Simulation summary

We ran LDA on chi-WCo3 ((0001) in-plane biaxial strain of -2%) and found that its magnetic moment per atom is 0.09 μ_B/atom.
We ran PBEsol on K2ScRuO6 (Amm2) (remark: doubtful: the run may have ended in a false, metastable or unconverged electronic or spin state) and found that its magnetic moment per atom is 0.07 μ_B/atom.
We ran AM05 on MnMoN2 (P63/mmc) (remark: not the ground state) and found that its magnetic moment per atom is 0.77 μ_B/atom.
When FePbF6 (Fm-3m) is calculated with PBEsol+SOC, the magnetic moment per atom is 0.51 μ_B/atom.
When VTe2 (P-6m2) (+2% biaxial strain in the (0001) plane, other dimensions held) is calculated with r2SCAN+rVV10, the magnetic moment per atom is 0.33 μ_B/atom.
When YTiInGa (F-43m) (at the lattice parameters of YScInGa) is calculated with PBEsol, the magnetic moment per atom is 0.29 μ_B/atom.
When Fe3CoNi (Cmcm) is calculated with vdW-DF-cx, the magnetic moment per atom is 1.92 μ_B/atom.
When MgCuF4 (P21/c) (at the lattice parameters of MgAgF4) is calculated with HSE06, the magnetic moment per atom is 0.17 μ_B/atom.
We ran PBEsol on FeIr2Rh (I-4m2) (2 GPa) and found that its magnetic moment per atom is 0.66 μ_B/atom.
When Ca4Pt2FeNiN2 (I4/mmm) (-1.6% biaxial strain in the (001) plane) is calculated with r2SCAN+rVV10, the magnetic moment per atom is 0.24 μ_B/atom.
When sodium manganese trichloride (R-3) is calculated with SCAN, the magnetic moment per atom is 1.00 μ_B/atom.
When half-Heusler CoNbSb (F-43m) (on the lattice of CoZnSb) is calculated with MS2, the magnetic moment per atom is 0.00 μ_B/atom.
When ZnNi2Cu3 (P6/mmm) (at the lattice parameters of MgNi2Cu3) is calculated with HSE12s, the magnetic moment per atom is 0.32 μ_B/atom.
When CoMn3Ni4 (P4/mmm) (+1.6% uniaxial strain along [110]) is calculated with PBEsol (remark: not the ground state), the magnetic moment per atom is 0.98 μ_B/atom.
When Co2Pt2Al (C2/m) is calculated with LDA (VWN), the magnetic moment per atom is 0.61 μ_B/atom.
We ran HSE06 on CoNiZn2 (P4/mmm) and found that its magnetic moment per atom is 0.39 μ_B/atom.
When Y4Ti4Ga3Ge (I4mm) is calculated with LDA (remark: doubtful), the magnetic moment per atom is 0.00 μ_B/atom.
We ran PBEsol on MnIn (Pm-3m) (remark: not the ground state) and found that its magnetic moment per atom is 1.60 μ_B/atom.
When Fe3Ir (Pm-3n) is calculated with PBEsol, the magnetic moment per atom is 1.91 μ_B/atom.
We ran optB86b-vdW on RhCuAg4 (Pmmm) and found that its magnetic moment per atom is 0.06 μ_B/atom.
When Sr2MnSnO6 (I4/m) (+2.4% biaxial strain in the (001) plane) is calculated with LDA+U, the magnetic moment per atom is 0.30 μ_B/atom.
When TiNiAs (P63/mmc) (at the lattice parameters of HfNiAs) is calculated with r2SCAN, the magnetic moment per atom is 0.05 μ_B/atom.
When C15 TaCo2 (Fd-3m) is calculated with LDA, the magnetic moment per atom is 0.11 μ_B/atom.
When ThCr2Si2-type GdIr2Si2 is calculated with WC, the magnetic moment per atom is 0.00 μ_B/atom.
We ran HISS on CaMnCr4Se8 (F-43m) ([111] axis strained uniaxially by +1%) and found that its magnetic moment per atom is 1.21 μ_B/atom.
When unstrained Ni3Co (alloy, Fm-3m) is measured, the saturation moment per atom is 0.9625 μB (magnetic induction). When L12-ordered Ni3Co ((001) in-plane biaxial strain of +2.4%) is calculated with r2SCAN+rVV10 (remark: doubtful: the cells may be in different spin or electronic states, so their differences needn't come from the stated change), the magnetic moment per atom is 1.05 μ_B/atom.
When V3Au5 (Amm2) is calculated with PBEsol (remark: doubtful), the magnetic moment per atom is 0.25 μ_B/atom.
When Mg2Ru2O8ClF (Cm) is calculated with r2SCAN, the magnetic moment per atom is 0.14 μ_B/atom.
We ran PBEsol+SOC on VSe2 (R3m) and found that its magnetic moment per atom is 0.28 μ_B/atom.
We ran r2SCAN on CaFeBiHfO6 (R3) (remark: not the ground state) and found that its magnetic moment per atom is 0.50 μ_B/atom.
When Ba2MnZn2Sb2O2 (I4/mmm) is calculated with optB88-vdW, the magnetic moment per atom is 0.54 μ_B/atom.
We ran PBEsol on ReFeCo (P3m1) and found that its magnetic moment per atom is 0.98 μ_B/atom.